Computed values

We ran r²SCAN+SOC on CaZnGa2Al (#22) and found that its volume per atom is 19.1 Å3/atom.
When BaMgCu2P2 (#164) ((11-20)-plane biaxial strain: +1%) is calculated with HSE06, the volume per atom is 19.1 Å3/atom.
We ran rev-vdW-DF2 on K2PtSe2 (#71) and found that its volume per atom is 27.1 Å3/atom.
We ran BLYP on TiSiO4 (#65) and found that its volume per atom is 9.7 Å3/atom.
We ran HSE06 on CoNi3 (#12) (remark: doubtful: the cell isn't fully relaxed) and found that its volume per atom is 11.4 Å3/atom.
When Ca3Mg3Ag5Au (#8) is calculated with HSE06, the volume per atom is 23.4 Å3/atom.
When Au2HgSiTe4 (#121) is calculated with r²SCAN, the volume per atom is 31.0 Å3/atom.
We ran r²SCAN on ZrNiCuAl (#216) ((001)-plane biaxial strain: +0.75%) and found that its volume per atom is 14.5 Å3/atom.
When MgMnSi (#129) is calculated with r²SCAN+rVV10, the volume per atom is 15.6 Å3/atom.
We ran LDA on rock-salt InN (Fm-3m) (-0.8% biaxial strain in the (110) plane) and found that its volume per atom is 12.0 Å3/atom. In experiments on unstrained InN (P63mc), the volume is 15.39 Å³/atom (diffraction).
When scheelite-type SrMoO4 (I41/a) is calculated with PET-OMAD-S (machine-learned potential), the volume per atom is 14.4 Å3/atom. As measured, it has a volume of 14.59 Å³/atom (diffraction).
We ran PBEsol on ordered SnSi0.5Ge0.5Se3 (#146) and found that its volume per atom is 24.1 Å3/atom.
When Rb3Al2GaBi3H3 (#146) is calculated with PBEsol, the volume per atom is 27.3 Å3/atom.
When SrMgPd2 (#166) is calculated with HISS, the volume per atom is 23.4 Å3/atom.
We ran TM on YZrBi (#139) and found that its volume per atom is 26.0 Å3/atom.
When Cu2O (#63) is calculated with PBEsol, the volume per atom is 12.8 Å3/atom. As measured, Cu2O (Pn-3m) has a volume of 12.97 Å³/atom (diffraction).
When NbPt2 (#71) (under uniaxial strain of +3% in the [010] direction) is calculated with r²SCAN+SOC, the volume per atom is 15.9 Å3/atom. Measurements on unstrained NbPt2 (Immm) find a volume of 15.60 Å³/atom (diffraction).
When PtNiGe2 (Pmc21) is calculated with PBEsol, the volume per atom is 14.6 Å3/atom.
When PbNb2O6 (#12) is calculated with PBEsol, the volume per atom is 14.7 Å3/atom. When PbNb2O6 (R3m) is measured, the volume is 13.62 Å³/atom (diffraction).
When LiBiSSe (#160) is calculated with PET-OMAD-S (machine-learned potential), the volume per atom is 22.0 Å3/atom.
We ran SOGGA on W3Te4 (#176) (under uniaxial strain of -3% in the [1-100] direction) and found that its volume per atom is 22.5 Å3/atom.
We ran SevenNet-0 (machine-learned potential) on CoPtNi2 (#123) and found that its volume per atom is 12.2 Å3/atom.
We ran r²SCAN-L on CsCl-type IrAl (under uniaxial strain of -2.25% in the [001] direction) and found that its volume per atom is 13.5 Å3/atom.
We ran PBEsol+D3 on ordered SrSe0.75Te0.25 (#139) and found that its volume per atom is 30.8 Å3/atom.
When HfZr2Ru3 (#123) (under uniaxial strain of -1.5% in the [001] direction) is calculated with OFR2, the volume per atom is 16.7 Å3/atom.
We ran PET-OMat-S (machine-learned potential) on ScMnGe (P-62m) and found that its volume per atom is 16.5 Å3/atom.
We ran r²SCAN on Ti2TaSi6 (#21) and found that its volume per atom is 14.1 Å3/atom.
When Li3InAl2Se6 (#82) is calculated with HSE06, the volume per atom is 24.2 Å3/atom.
We ran PBEsol on CdSc3C (Pm-3m) and found that its volume per atom is 18.4 Å3/atom.
We ran r²SCAN on WMoGe4 (Cmmm) and found that its volume per atom is 15.0 Å3/atom.
We ran PET-OMat-S (machine-learned potential) on WCdInF6 (#149) (remark: doubtful: it relaxed to a cell whose proportions differ from the given one's by over 8%) and found that its volume per atom is 24.5 Å3/atom.
When Rh3Sn (#139) ((100)-plane biaxial strain: -1%) is calculated with PBEsol, the volume per atom is 14.7 Å3/atom.